Simulation summary

## CdGeSiO₅ (C2/c)
HSE06 results
magnetic moment: 0.00 μB/atom

## HfNI (R-3m)
r2SCAN results
electron effective mass: 0.90 m_e

## Sn₃Zr₅S (P6₃/mcm)
r2SCAN results
magnetic moment: 0.00 μB/atom

## NaB₂N₂ (P2₁)
r²SCAN+rVV10 results
calculated band gap: 0.00 eV

## AlNa₂O₂ (R3̄m)
r²SCAN+rVV10 results
formation energy: -2.14 eV/atom

## TaLuLi₄O₆ (Imm2)
HSE06 results
magnetic moment: 0.00 μB/atom

## HfCs₂Cl₆ (Fm3̄m)
an optimally tuned hybrid with spin-orbit coupling results
calculated band gap: 7.44 eV
observed: optical gap 5.6 eV (powder, photoluminescence excitation maximum of the intrinsic 375 nm emission)

## double perovskite Cs2BiCuCl6 (Fm-3m)
r²SCAN+rVV10 results
volume: 28.2 Å³/atom

## SnMg₃Te (P3m1)
r²SCAN+rVV10 results
density: 3.79 g/cm³
energy above competing phases: 121 meV/atom
cohesive energy: 2.73 eV/atom

## Ti₂HfSb (I4̄), spin-unpolarized
r2SCAN results
volume: 19.8 Å³/atom

## OsMgLaH₆ (F4̄3m)
a learned potential, which relaxed it where DFT didn't results
volume, as a learned potential alone relaxes it: 11.26 Å³ per atom
formation energy, as a learned potential alone relaxes it: -0.206 eV per atom
energy above rivals, as a learned potential alone relaxes it: 256 meV per atom

## HgBr₂ (Cmc2₁)
r²SCAN+D4 results
density: 6.08 g/cm³
energy above competing phases: -135 meV/atom
observed: density 6.05 g/cm³ (298 K)

## Al₄CO₄ (Cmc2₁)
PBEsol, at 300 K with vibrations results
volume at 300 K with vibrations by PBEsol: 12.58 Å³ per atom
observed: volume 12.46 Å³/atom (diffraction)

## Sb₂Te₂Se (Cm)
rev-vdW-DF2 results
magnetic moment: 0.00 μB/atom

## AgCa₂LiP₂ (Pnma)
r²SCAN, of the electrons alone, at long wavelengths results
refractive index: 3.010
birefringence: 0.026

## GaZn₂NaO₄ (I4̄2m)
r2SCAN results
electron effective mass: 0.28 m_e

## Pb₂Ni₃Lu₃ (Cmcm)
r²SCAN+rVV10 results
formation energy: -0.47 eV/atom

## ZrThP₂ (R3̄m)
anisotropic Eliashberg theory in PBEsol results
superconducting temperature by anisotropic Eliashberg theory: 0.1 K

## CrNaSe₂ (R3̄m)
r²SCAN+rVV10 results
density: 4.74 g/cm³
energy above competing phases: -100 meV/atom
cohesive energy: 3.67 eV/atom

## Ta2NbSe2 (I4/mmm)
r2SCAN results
root-mean-square Fermi velocity: 6.95 10⁵ m/s
mean plasma frequency within the layers in r2SCAN: 5.28 eV

## PdPt₂Si (Cmcm)
r2SCAN results
share of sunlight that a flat surface absorbs: 39 %
plasmonic quality −ε1/ε2 at 633 nm: 0.20
reflectance at 633 nm: 58 %
transmittance of daylight through a film 10 nm thick: 26 %
contrast of the reflectance between polarisations at 633 nm: 11 points
mean ε2 of the transitions between bands from 800 to 2500 nm: 30.2

## RbRh2P2 (I4/mmm)
r2SCAN results
phonon-limited resistivity at 300 K along the best direction in r2SCAN: 13.85 μΩ cm

## SrCsPSe₂S₂ (Pnma)
DD-r²SCANH with spin-orbit coupling results
calculated band gap: 4.10 eV

## Au₇Cu₂PtCoO₂ (P3m1)
r²SCAN+rVV10, from the Fermi surface results
mean plasma frequency: 5.88 eV

## ordered GeSb₀.₅P₁.₅ (Pnma), temperature: 300, bands: hse06, carriers: holes, doping: 19
strained cells' stresses (r²SCAN+rVV10) results
longitudinal modulus, as AMSET was given it: 49 GPa

## NbVRe2 (Fm-3m)
PBEsol results
phonon-limited resistivity at 300 K along the best direction: 13.03 μΩ cm
ratio of the highest to the lowest resistivity by direction: 1.00
resistivity at 300 K of a square wire 8 nm wide: 31.6 μΩ cm

## BaF₂ (P6̄2m)
HSE06 results
calculated least direct gap: 8.42 eV
observed: BaF2 (fluorite, Fm-3m): smallest direct gap 11.0 eV (single crystal, Γ15-Γ1 interband transition, above exciton peak, reflection spectra)

## Sn₂Cs₃I₂Cl₅ (I4/mmm)
r²SCAN+rVV10 results
calculated band gap: 1.43 eV

## Bi₂Zn₂Na (I4/mmm)
r²SCAN+rVV10 results
least plasma energy over polarisations: 1.48 eV
share of sunlight that a flat surface absorbs: 48 %
plasmonic quality −ε1/ε2 at 1550 nm: 3.14
reflectance at 1550 nm: 75 %
contrast of the reflectance between polarisations at 1550 nm: 57 points

## Rh₂CaB₂N (I4/mmm)
r2SCAN results
formation energy: -0.89 eV/atom

## LaBiMoO6 (Pcca)
r2SCAN results
density: 6.83 g/cm³
cohesive energy: 5.66 eV/atom

## NbAlSr₂O₆ (Fm3̄m)
r²SCAN+rVV10 results
density: 5.54 g/cm³
energy above competing phases: -67 meV/atom
cohesive energy: 6.52 eV/atom